DFT results

monoclinic Ag1 Ga1 S3 Zn1 (space group Cm, no. 8) by the study of doping limits (r²SCAN, against HSE06's band edges) → n-type pinning energy below the CBM 0.533 eV, p-type doping limit above the VBM 0.07 eV
hexagonal Ba1 Cu1 Sb1(10-12) surface (space group P6<sub>3</sub>/mmc, no. 194) by DFT (r2SCAN) → electron work function 3.0 eV
monoclinic Bi1 Cs1 S4 Si1 (space group P2<sub>1</sub>/c, no. 14) by DFT (r2SCAN) → volume per atom 29 Å³/atom; vs experimental value: volume 27.98 Å³/atom (153 K, diffraction)
monoclinic Ca7 Mg4 O12 Pd1 (space group Cm, no. 8), ISPIN = 1 by PBE0 → volume per atom 12 Å³/atom
rhombohedral ordered Hf<sub>0.5</sub>Zr<sub>0.5</sub>N (space group R-3m, no. 166), interstitial Mg (Mg<sub>i</sub>) by DFT (r2SCAN) → binding energy of an extra magnesium atom to the host lattice -8.61 eV, insertion voltage for a single Mg atom -4.30 V, relaxation volume of one Mg interstitial 17.7 Å^3, change in total magnetic moment of the cell on adding one Mg atom 0.00 μB
Ti2MoHg (space group P4/mmm) by DFT (r2SCAN) → degree of elongation of the equilibrium particle shape 1, ECS flatness 1.25, fraction of the Wulff shape covered by the predominant {hkl} family 24 %, weighted surface energy of the Wulff shape 1.92 J m⁻², formation energy of a 5 nm nanoparticle 0.072 eV atom⁻¹, sphericity of the equilibrium crystal shape 0.95
rhombohedral Sc1 Se2 Y1 (space group R3m, no. 160) by r²SCANh → ΔE<sub>f</sub> -1.9 eV atom⁻¹
Sc2MgO (space group R-3m), (10-14) surface by DFT (r2SCAN) → non-dissociative H<sub>2</sub> adsorption energy with the r2SCAN functional -0.09 eV
tetragonal Ag2 Cd1 Si1 Te4 (space group I-4, no. 82) by r²SCAN, harmonic → lowest zone-center optical phonon frequency from r2SCAN (imaginary modes shown as negative) 24 1/cm, r2SCAN maximum zone-center phonon frequency without the nonanalytic correction 330 1/cm, lowest cell-doubling phonon frequency (r2SCAN, negative if imaginary) 24 1/cm, largest imaginary phonon frequency (r2SCAN, given as negative, 0 if none) 0 1/cm, highest r2SCAN phonon frequency 348 1/cm, avg. phonon freq. (DFT, r2SCAN) 122 1/cm
cubic Co4 La3 Si4 (space group I-43m, no. 217) by DFT (r2SCAN) → volume per atom 18 Å³/atom
orthorhombic Mn2 Ni1 (space group Pnma, no. 62) by r²SCAN+rVV10 → mass density 7.51 g/cm³, energy above the lowest-energy combination of other phases 37 meV/atom, cohesive energy 4.10 eV atom⁻¹, DOS at E<sub>F</sub> 0.48 per eV per atom
monoclinic ordered AgInSe<sub>1.5</sub>S<sub>0.5</sub> (space group C2, no. 5), Mg substitutional on Ag (Mg<sub>Ag</sub>) by the study of a defect (r²SCAN+rVV10, against HSE06's band edges) → defect formation energy at mid-gap under the most favorable growth conditions 0.41 eV
orthorhombic Ge1 S2 Sc4(011) surface (space group Cmcm, no. 63) by DFT (r2SCAN) → γ<sub>surf</sub> 1.1 J m⁻²
monoclinic Al1 K1 Te2(001) surface (space group C2/c, no. 15), atoms: as cut by r²SCAN+rVV10 → ionization energy (IE) calculated with a semilocal XC functional 4.81 eV, CBM depth below vacuum (semi-local functional) 2.32 eV
monoclinic As4 Fe1 Rh1(110) surface (space group P2/m, no. 10) by RPBE → RPBE adsorption energy of H -0.04 eV, adsorption energy of OH calculated with the RPBE functional 0.26 eV, ΔE_H* − ΔE_OH* from RPBE -0.30 eV
Y2FeC2 (space group Pnma) by r²SCAN+rVV10 → mass density 5.59 g/cm³, energy above the lowest-energy combination of other phases 77 meV/atom, cohesive energy 6.11 eV atom⁻¹, DOS at E<sub>F</sub> 0.31 per eV per atom
hexagonal Ge1 Mn1 Ta1 (space group P-62m, no. 189), neutral Mn vacancy (V<sub>Mn</sub>), Mn-rich growth conditions by DFT (r2SCAN) → formation enthalpy 1.2 eV
orthorhombic In1 N4 P1 Zn2 (space group Pmn2<sub>1</sub>, no. 31) by DFT (r2SCAN) → electron band mass 0.28 m₀
TiAu4 (space group I4/m), (121) surface by DFT (r2SCAN) → electron work function 5.0 eV
monoclinic F12 Li2 Mn5 (space group C2/m, no. 12) by r²SCAN+U → G-modulus 32 GPa, elastic modulus (E) 87 GPa
cubic C15 Ge1 Mg32 (space group Im-3m, no. 229) by r²SCANh → net magnetization 0.0 μB per atom
orthorhombic Au2 O3 (space group Fdd2, no. 43) by DFT (r2SCAN) → volume per atom 13 Å³/atom; vs experimental value: volume 12.95 Å³/atom (diffraction)
hexagonal Ge6 Mn6 Ti1 (space group P6/mmm, no. 191) by DFT (r2SCAN) → bulk modulus B<sub>0</sub> 142 GPa
monoclinic Ge2 O7 Sr3 (space group P2<sub>1</sub>/m, no. 11) by r²SCAN+rVV10 → G-modulus 22 GPa, elastic modulus (E) 57 GPa
cubic Pb1 Si7(211) surface (space group P-43m, no. 215) by DFT (r2SCAN) → γ<sub>surf</sub> 1.2 J m⁻²
trigonal Cu2 La1 Sc1 Si2(10-13) surface (space group P-3m1, no. 164) by DFT (r2SCAN) → electron work function 3.4 eV
tetragonal Ag2 S4 Sn1 Zn1 (space group I-4, no. 82) by HSE06+D3 → ΔE<sub>f</sub> -0.5 eV atom⁻¹
triclinic Li1 Mg4 O16 P4 Sc1 (space group P-1, no. 2) by DFT (r2SCAN) → net magnetization 0.0 μB per atom
tetragonal Be1 Ge1 Sb2 (space group I-42d, no. 122) by r²SCAN+rVV10 → degree of elongation of the equilibrium particle shape 1.01, ECS flatness 1, weighted surface energy of the Wulff shape 0.873 J m⁻², formation energy of a 5 nm nanoparticle 0.186 eV atom⁻¹, sphericity of the equilibrium crystal shape 0.97
monoclinic Mn1 P1 Se3 (space group C2/m, no. 12) by hybrid DFT (HSE06) → calculated minimum direct band gap 2.34 eV, calculated band gap with SOC 2.24 eV; vs experimental value: Mn1 P1 Se3 (R-3): optical gap 2.5 eV, band gap 2.5 eV
tetragonal Cl5 Cs2 In1 (space group P4/mmm, no. 123) by r²SCAN+rVV10 → mass density 3.36 g/cm³, energy above the lowest-energy combination of other phases 25 meV/atom, cohesive energy 3.32 eV atom⁻¹
tetragonal Ca1 Ga2 Te4 (space group I422, no. 97) by r²SCAN+rVV10 → net magnetization 0.0 μB per atom